Simulation summary

monoclinic NaLaScNbO$_{6}$ (C2/m), uniaxial strain ε = +2% along [100] by DFT-PBEsol -> volume 12.7 Å³/atom
AuCu3-type LaPd$_{3}$ by r2SCAN+rVV10 -> volume 18.3 Å³/atom; vs measured: volume 18.89 Å³/atom (diffraction)
monoclinic CdAlGaS$_{4}$ (P2), uniaxial strain ε = +1% along [100] by SevenNet-0 (machine-learned potential) -> volume 23.6 Å³/atom
monoclinic ordered Ta$_{0.25}$Nb$_{0.75}$P (C2/m) by DFT-PBEsol -> volume 15.9 Å³/atom
tetragonal ordered Ni$_{3}$Ga$_{0.5}$Al$_{0.5}$ (P4/mmm), (001)-plane biaxial strain: +3% by DFT-PBEsol -> volume 11.1 Å³/atom
monoclinic Sn$_{2}$Ge$_{2}$SeTe$_{3}$ (Cm), uniaxial strain ε = -0.75% along [001] by DFT-r2SCAN -> volume 29.3 Å³/atom
FeCoB2 (Pmc21), -2.4% biaxial strain in the (001) plane by PET-OMat-S (machine-learned potential) -> volume 7.7 Å³/atom
monoclinic niobium pentoxide (Nb$_{2}$O$_{5}$) (P2/m) by DFT-r2SCAN -> volume 13.8 Å³/atom; vs measured: Nb2O5 (C2/c): volume 11.91 Å³/atom (diffraction)
orthorhombic ordered Hg$_{0.75}$Zn$_{0.25}$Te (Cmmm) by DFT-r2SCAN -> volume 27.8 Å³/atom
CoMnFeS4 (Imma) by DFT-PBE (remark: not the ground state) -> volume 15.3 Å³/atom
orthorhombic BaMg$_{14}$Ga (Amm2), (010)-plane biaxial strain: +1% by DFT (LDA) -> volume 23.5 Å³/atom
monoclinic ordered Sn$_{0.25}$Ge$_{0.5625}$Si$_{0.1875}$ (Cm), (100)-plane biaxial strain: -3% by TPSS -> volume 24.5 Å³/atom
orthorhombic ordered Zr$_{0.375}$Ti$_{0.625}$Si (Pmm2), pressure: 2 GPa by DFT-PBE -> volume 15.9 Å³/atom
orthorhombic TiNiGe$_{2}$ (Pmn2$_{1}$), (001)-plane biaxial strain: -0.75% by DFT-PBEsol -> volume 14.2 Å³/atom
rhombohedral SrZrN$_{2}$ (R$\bar{3}$m) by PW91 -> volume 14.6 Å³/atom
MoHfCN (R3m) by DFT-PBEsol -> volume 10.9 Å³/atom
hexagonal Ba$_{3}$FeN$_{3}$ (P6$_{3}$/m), (0001)-plane biaxial strain: -4.5% by DFT-PBEsol -> volume 20.6 Å³/atom
MnRu11C4 (Amm2) by DFT-PBE -> volume 11.7 Å³/atom
monoclinic AlGa$_{5}$As$_{6}$ (Cm) by DFT-PBE -> volume 23.9 Å³/atom
moissanite-6H (silicon carbide), relaxed from P63mc by DFT-PBEsol -> volume 10.3 Å³/atom; vs measured: volume 10.36 Å³/atom (6-layer polytype, diffraction)
trigonal Sn$_{2}$Si (P3m1) by GFN1-xTB (tight binding) -> volume 29.6 Å³/atom
orthorhombic OsRuB$_{4}$ (Pmm2), (001)-plane biaxial strain: +2% by DFT-PBEsol -> volume 9.2 Å³/atom
orthorhombic MnFePt$_{2}$ (Pmmm), uniaxial strain ε = -1.6% along [010] by DFT-PBE -> volume 14.2 Å³/atom
tetragonal CFTSe (Cu$_{2}$FeSnSe$_{4}$) (I$\bar{4}$2m) by DFT (LDA) -> volume 22.0 Å³/atom
trigonal MgZn$_{5}$S$_{4}$Te$_{2}$ (P3m1), (0001)-plane biaxial strain: +3% by DFT-PBEsol -> volume 23.5 Å³/atom
Rb2AgBiCl6 (P4/mmm) by DFT-PBE -> volume 33.7 Å³/atom
trigonal In$_{2}$Ga$_{2}$Se$_{3}$Te (P3m1) by PBE+D3(BJ) -> volume 27.9 Å³/atom
trigonal ordered GaTe$_{0.5}$Se$_{0.5}$ (P3m1) by DFT (LDA) -> volume 26.0 Å³/atom
tetragonal ScGaAl$_{2}$As$_{4}$ (I4/mmm) by DFT-PBEsol -> volume 19.0 Å³/atom
Sn3SiO8 (P2/m), at 20 GPa by DFT-r2SCAN -> volume 10.2 Å³/atom
monoclinic RbNaH$_{2}$O$_{2}$ (Pm) by SevenNet-l3i5+D3(BJ) (machine-learned potential) -> volume 15.8 Å³/atom
cubic Cd$_{2}$Bi$_{2}$O$_{7}$ (Fd$\bar{3}$m) by DFT-PBE -> volume 14.5 Å³/atom